Computed values

According to PBE, BiCuOTe in #129 (compare: mixture) has a PBE band gap of 0.00 eV. When it is measured, the band gap is 0.4 eV (optical measurement). According to PBE, CrAsO$_{4}$ in #109 (compare: structure) has a PBE band gap of 0.00 eV. According to PBE, W2Te3Se in R3m (compare: mixture) has a PBE band gap of 1.02 eV. At the PBE level, HfZr$_{5}$Ir$_{3}$ in #69 (compare: mixture) shows a PBE band gap of 0.00 eV. At the PBE level, full-Heusler Fe$_{2}$TiSi (compare: mixture) shows a PBE band gap of 0.37 eV. In the lab, Fe2TiSi (full Heusler L2_1, Fm-3m) shows a band gap of 0.4 eV (film, 300 K, optical absorption). At the PBE level, LiMgFeH$_{7}$ in #31 (compare: mixture) shows a PBE band gap of 2.08 eV. At the PBE level, Ca$_{2}$SbF$_{4}$ in #164 (compare: mixture) shows a PBE band gap of 0.33 eV. At the PBE level, MgBe$_{2}$H$_{6}$ in #72 (compare: mixture) shows a PBE band gap of 5.12 eV.